compound & theory & V/N [A^3/atom] & experimental value \\
\hline
γ′-TiCo$_3$ & PBEsol & 11.2 & volume 11.80 Å³/atom (diffraction) \\